When ZnO (P63mc) is measured, the band gap is 3.37 eV (powder, 10 K, photoluminescence). hybrid DFT (HSE06) predicts that rock-salt ZnO (space group Fm-3m) has a computed direct band gap of 3.480 eV.
DFT-PBEsol predicts that an ultrathin sheet of BiSbTe₃ has a computed direct band gap of 0.490 eV.
DFT-PBEsol predicts that B₄SnZn (space group Pmmm, no. 47) has a DOS within ~0.2 eV of EF of 0.220 states/eV per atom.
WC gives NbP₂Ta (space group Imm2, no. 44) (+1.5% [010] uniaxial strain) a V/N of 16 A^3/atom.
r2SCAN+rVV10 predicts that SiTeZr (space group P4/nmm, no. 129) (-3% [110] uniaxial strain) (remark: doubtful: it relaxed to a cell whose proportions differ from the given one's by over 8%; without LO-TO splitting) has a highest-frequency Γ mode without LO–TO splitting of 342 cm-1.
AM05 predicts that AgO₃Sb (space group Pm3̄m, no. 221) (remark: doubtful) has a DOS within ~0.2 eV of EF of 0.169 states/eV per atom.
hybrid DFT (HSE06) predicts that AsGa₂N (space group Pmn2₁, no. 31) has a computed energy band gap of 0.0 eV.
DFT (LDA) predicts that HfO₄Sn (space group Cmmm, no. 65) has a lowest Γ-point phonon frequency excluding acoustic modes (imaginary reported as negative) of 117.7 cm-1.
DFT (r2SCAN) gives GeSi₅W₃ (space group Fmm2, no. 42) (-2% [001] uniaxial strain) a V/N of 14 A^3/atom.
RPBE predicts that MgZnCl4 (space group Cmmm) has a formation enthalpy of -1.5 eV per atom.
DFT-PBE gives Mo₃S₄Te₄W (space group Pm, no. 6) ((001) plane strained biaxially by +3%) a hole effective mass (harmonic mean over directions) of 0.897 m₀.
DFT-PBEsol gives MnPO4 (space group Cmcm) (-1% biaxial strain in the (001) plane) a total magnetic moment per atom of 0.7 Bohr magnetons per atom.
DFT (r2SCAN) predicts that SiSn₄ (space group R3̄m, no. 166) has an incompressibility of 49 GPa.
HSE06@PBE gives O₄Sn₃Sr (space group Cm, no. 8) a computed energy band gap of 1.4 eV.
AM05 gives Al3V3N8 (space group P-6) (+1.5% shear strain between [1-100] and [0001]) (remark: doubtful) a DOS within ~0.4 eV of EF of 0.164 states/eV per atom.
PET-MAD-S 1.6 (machine-learned potential) gives GeSiSn₂ (space group P4̄m2, no. 115) a lowest Γ-point phonon frequency excluding acoustic modes (imaginary reported as negative) of 54.40 cm-1.
DFT-PBEsol gives C₅GeSi₄ (space group I4̄m2, no. 119) (+2.4% [110] uniaxial strain) a mean ε_trans of -0.589 %.
SevenNet-0 (machine-learned potential) predicts that Ni₂SbZr (space group P6₃/mmc, no. 194) has a V/N of 16 A^3/atom.
DFT-PBEsol predicts that a sheet of ZrVSe2Te2 (+0.8% biaxial strain in its plane) has a total magnetic moment per atom of 0.2 Bohr magnetons per atom.
DFT (r2SCAN) predicts that GaIn₆P₇ (space group R3m, no. 160) ((0001) plane strained biaxially by -1.6%) has a hole effective mass (harmonic mean over directions) of 0.199 m₀.
PBE+D3(BJ) gives MoReSn2S8 (space group P3m1) (+2.4% uniaxial strain along [11-20]) a mean ε_trans of -0.650 %.
DFT-PBE predicts that Ni₃PrTb₂ (space group Pnma, no. 62) has a formation enthalpy of -0.4 eV per atom.
When O2Ti (anatase, I41/amd) is measured, the smallest direct gap is 3.5 eV. rSCAN predicts that fluorite O₂Ti has a computed direct band gap of 2.147 eV.
DFT-PBEsol predicts that CrTiNbN3 (space group P-3m1) (P-3m1 order with 33% unlike pairs) has a mass per unit volume of 6.900 g/cc, an avg. NN distance rNN of 2.088 Å, an a of 3.003 Å and a lattice parameter c of 14.46 Å.
DFT-PBE predicts that GdNaO₂ (space group I4₁/amd, no. 141) ((001) plane strained biaxially by +3%) has a highest spin moment of any atom of 6.792 μ_B, a strain energy Es of 14.95 meV/atom and a mean in-plane normal stress in the tension-positive convention of 5.295 GPa.
DFT-PBEsol predicts that Ga-I (+1% biaxial strain parallel to (100), zero out-of-plane strain) (remark: doubtful: the k-mesh, or the interpolation on it, may be too coarse) has a strain energy Es of 1.697 meV/atom and a mean in-plane normal stress in the tension-positive convention of 1.362 GPa.
PBE+D3(BJ) gives Sn2GeSiN4 (space group Pmc21) a CBM effective mass of 0.28 m₀.
DFT-PBEsol gives Ru4Pt2NiAl7 (space group P4mm) (-2.4% uniaxial strain along [110]) a computed energy band gap of 0.0 eV.
PET-MAD-S 1.6 (machine-learned potential) predicts that cubic perovskite PbSnO3 (space group Pm-3m) (remark: without LO-TO splitting) has a highest-frequency Γ mode without LO–TO splitting of 678 cm-1.
MS2 predicts that Fe2Co5Ni (space group P4/mmm) (+2% uniaxial strain along [001]) has a total magnetic moment per atom of 1.8 Bohr magnetons per atom.
DFT-PBEsol predicts that CuGd₂O₄ (space group I4/mmm, no. 139) (-1.5% strain along the [110] axis, no transverse cell relaxation) has an avg. NN distance rNN of 2.107 Å, a smallest first-neighbour distance of gadolinium of 2.251 Å and a distance from Gd to its farthest first-shell neighbor of 2.251 Å.
DFT (LDA) gives Al4P3As (space group Amm2) (-3.6% biaxial strain in the (001) plane, other dimensions held) a lowest Γ-point phonon frequency excluding acoustic modes (imaginary reported as negative) of 62.37 cm-1.